Q: What does hybrid DFT (HSE06) give for BaLaCu2As2 in P-3m1 (remark: doubtful: it includes the strain energy of another functional's geometry)?
A: The formation energy is -1.00 eV/atom.

Q: What does DFT-PBEsol give for CsInBr3 in Fm-3m?
A: The calculated smallest direct gap is 1.136 eV.

Task: estimate the DFT (r2SCAN) result for Cu2CdGeSSe3 in Cm (at 2 GPa).
Answer: lattice constant a 7.987 Å, lattice constant b 8.009 Å, lattice constant c 6.691 Å, density 5.584 g/cm³ and mean distance to the nearest neighbour 2.335 Å

Task: estimate the r2SCAN+rVV10+SOC result for KTlS in P21/m.
Answer: hole mass (harmonic mean over directions) 0.855 m_e

Task: estimate the TM result for Pt2AgGa2 in P-3m1 (on the lattice of Pt2ZnGa2).
Answer: calculated band gap 0.00 eV

Task: estimate the ωB97X result for AgBS2 in C2/c.
Answer: calculated smallest direct gap 7.722 eV

Task: estimate the r2SCAN+D4 result for Sr2La2O2Te3 in C2/m.
Answer: hole mass (harmonic mean over directions) 0.431 m_e

Task: estimate the hybrid DFT (HSE06) result for PtNiSi in P4/nmm (remark: without LO-TO splitting).
Answer: highest zone-center phonon frequency 463 cm-1

Q: What does PET-MAD-S 1.6 (machine-learned potential) give for SrPd in R-3m?
A: The lowest optical phonon at the zone centre (negative if imaginary) is 68.24 cm⁻¹.

Q: What does DFT (LDA) give for WPtNi in P4/nmm?
A: The density of states within about 0.2 eV of the Fermi level is 1.202 states/eV per atom, the spin polarisation near the Fermi level is -43.35 % and the largest spin moment on one atom is 0.450 μB.

Task: estimate the DFT (r2SCAN) result for Sr3GeO in Imma.
Answer: lattice constant a 7.119 Å, lattice constant b 10.10 Å, lattice constant c 7.157 Å, density 4.539 g/cm³ and mean distance to the nearest neighbour 2.673 Å

Q: What does DFT (r2SCAN) give for In3As2 in R-3m?
A: The formation energy is -0.18 eV/atom.

Q: What does MACE-MPA-0 (machine-learned potential) give for Mg3Zn3S2Se4 in Cm (+2% axial strain in the [010] direction) (remark: without LO-TO splitting)?
A: The highest zone-center phonon frequency is 318 cm-1.

Q: What does hybrid DFT (HSE06) give for In4NP2Bi in P3m1?
A: The calculated band gap is 0.00 eV.

Q: What does SCAN+rVV10 give for Sr2HfZrO6 in Cm?
A: The energy of mixing from SrZrO3 and SrHfO3 in the C2/m structure is 0.453 meV/atom.

Task: estimate the DFT (r2SCAN) result for K6B2SbAsP2 in P1.
Answer: mean distance from Sb to its nearest neighbour 2.100 Å

Task: estimate the DFT (r2SCAN) result for CaScLi2Ga2 in P-3m1.
Answer: lattice constant a 4.531 Å, lattice constant c 6.988 Å, density 3.185 g/cm³, mean distance to the nearest neighbour 2.789 Å, shortest distance from Li to its first shell of neighbours 2.618 Å and longest distance from Li to its first shell of neighbours 3.326 Å

Q: What does DFT (LDA) give for V5Pt in Cmmm?
A: The density of states within about 0.2 eV of the Fermi level is 0.766 states/eV per atom.

Task: estimate the HSEsol result for B5P3Sb2 in R3m (biaxially strained by +3% in the (0001) plane, cell otherwise fixed).
Answer: calculated smallest direct gap 1.491 eV

Task: estimate the hybrid DFT (HSE06) result for Ag2ZnSiO4 in Pc.
Answer: volume 13.2 Å³/atom
Experiment gives it a volume of 12.98 Å³/atom (diffraction).

Q: What does DFT-PBEsol give for BaMgAu2Zn2 in P-3m1?
A: The lowest optical phonon at the zone centre (negative if imaginary) is 51.19 cm⁻¹, the resistivity from phonons at 300 K (in the basal plane) is 13.40 μΩ cm, the electron-phonon coupling constant λ is 0.463 and the electrons' mean free path at 300 K is 8.051 nm.

Task: estimate the evGW0@r2SCAN result for LiLa2CuO2S2 in P-4m2 (+1.6% equibiaxial strain in (100)).
Answer: calculated smallest direct gap 3.679 eV

Task: estimate the DFT-PBEsol result for La3Ni2Au2 in C2/m.
Answer: lattice constant a 11.06 Å, lattice constant b 3.923 Å, lattice constant c 7.965 Å, density 9.574 g/cm³, mean distance to the nearest neighbour 2.698 Å and β of the conventional cell 111.3 °

Task: estimate the rVV10 result for GeAs2Te4 in R-3m.
Answer: calculated band gap 0.19 eV

Task: estimate the hybrid DFT (HSE06) result for RbY2InS4 in P-6m2.
Answer: density 3.959 g/cm³, mean distance to the nearest neighbour 2.885 Å, lattice constant a 4.020 Å, lattice constant c 15.18 Å and mean distance from the In site to its 6 nearest neighbours 3.235 Å

Q: What does hybrid DFT (HSE06) give for La2ZnPtO6 in R-3?
A: The calculated band gap is 3.53 eV.

Task: estimate the SevenNet-0 (machine-learned potential) result for CsAuMgTe2 in Cmme (+3% equibiaxial strain in (010)).
Answer: volume 40.0 Å³/atom

Task: estimate the hybrid DFT (HSE06) result for anatase hafnium dioxide in I41/amd (+1% axial strain in the [001] direction).
Answer: calculated band gap 6.16 eV
Measurements on unstrained HfO2 (phase not stated) find a band gap of 5.9 eV.

Q: What does SevenNet-0 (machine-learned potential) give for NbCo2Cu in P4/mmm (remark: doubtful: it relaxed to a cell whose proportions differ from the given one's by over 8%)?
A: The bulk modulus is 190 GPa.

Task: estimate the DFT (r2SCAN) result for barium hexafluoridoplatinate(IV) (BaPtF6) in R-3m (remark: doubtful).
Answer: hole mass (harmonic mean over directions) 6.457 m_e

Task: estimate the DFT (r2SCAN) result for Y3SbTe2 in P-3m1 (cell parameters taken from In3SbTe2).
Answer: phonon-limited resistivity at 300 K 34.5 μΩ cm

Task: estimate the r2SCAN+rVV10 result for In2SnCl2Br2 in C2/m.
Answer: elastic Debye temperature 114.2 K